## AgAuSn (I4mm)
PET-MAD-S 1.6 (machine-learned potential) results
volume: 20.1 Å3/atom

## cubic TaC, +0.8% biaxial strain parallel to (110)
N12 results
volume: 10.8 Å3/atom
experimental value: unstrained TaC (Fm-3m): volume = 11.04 Å³/atom (diffraction)

## CuZn3O4 (No. 221)
vdW-DF3-opt1 results
volume: 9.6 Å3/atom

## AlIn2PSb2 (No. 8)
DFT (LDA) results
volume: 28.7 Å3/atom

## ScLuLa6O2 (No. 225)
DFT-HSE06 results
volume: 27.4 Å3/atom

## niggliite (SnPt)
DFT-r2SCAN results
volume: 20.3 Å3/atom
experimental value: volume = 19.91 Å³/atom (diffraction)

## wurtzite BeTe (P63mc)
WC results
volume: 22.1 Å3/atom

## Ru4TaNb (No. 38)
DFT-r2SCAN results
volume: 15.3 Å3/atom

## GaKTe2 (No. 122)
DFT-PBEsol results
volume: 35.2 Å3/atom

## InLuSe2 (No. 160)
PET-OMat-S (machine-learned potential) results
volume: 28.0 Å3/atom

## AgCaAs (No. 216)
DFT-HSE06 results
volume: 23.3 Å3/atom
experimental value: AgCaAs (P-62m): volume = 21.32 Å³/atom (diffraction)

## ZnMg3S4 (No. 65)
DFT-r2SCAN results
volume: 17.2 Å3/atom

## NiRhHg3Mg (No. 12), under an applied pressure of 12 GPa
DFT-HSE06 results
volume: 18.1 Å3/atom

## In3AlAs2Sb2 (Cmm2)
mBEEF results
volume: 30.2 Å3/atom

## W2B (No. 140), [100] axis strained uniaxially by +4.5%
r²SCAN+SOC results
volume: 12.5 Å3/atom
experimental value: unstrained W2B (I4/mcm): volume = 12.26 Å³/atom (diffraction)

## Zr4Pd4LiAg3 (Imm2)
DFT-r2SCAN results
volume: 17.8 Å3/atom

## KClF2 (R-3m)
DFT-PBEsol results
volume: 23.0 Å3/atom

## MnSr2I6 (No. 162)
rVV10 results
volume: 41.5 Å3/atom

## MgBePb2P4 (I-4)
DFT-PBEsol results
volume: 23.2 Å3/atom

## CuRuMo2 (No. 225)
DFT-HSE06 results
volume: 14.2 Å3/atom

## Ni2Al (Cmc21), at 5 GPa
EAM (force field) results
volume: 11.3 Å3/atom

## CdPbCaO2I2 (No. 8)
MS-B86bl results
volume: 26.6 Å3/atom

## KCsSe (No. 216)
MACE-MPA-0+D3(BJ) (machine-learned potential) results
volume: 44.5 Å3/atom

## NbSi2C3 (No. 119)
SCAN results
volume: 11.7 Å3/atom

## Zn5S4Te (No. 160)
HISS+SOC results
volume: 21.2 Å3/atom

## D022 Al3V, [100] axis strained uniaxially by -1.6%
DFT-r2SCAN results
volume: 14.3 Å3/atom

## Al2STe2 (No. 44)
DFT-HSE06 results
volume: 29.8 Å3/atom

## Ac4N2TeSeI2 (Cm)
PET-MAD-S 1.6 (machine-learned potential) results
volume: 32.9 Å3/atom

## SnLiNO (No. 160)
DFT-PBEsol results
volume: 13.2 Å3/atom

## SrZn2GaGe (Imm2)
PET-MAD-S 1.6 (machine-learned potential) results
volume: 20.1 Å3/atom

## GeSi5 (P3m1)
GFN1-xTB (tight binding) results
volume: 22.3 Å3/atom

## CoWTa2 (No. 225)
SevenNet-0 (machine-learned potential) results
volume: 15.7 Å3/atom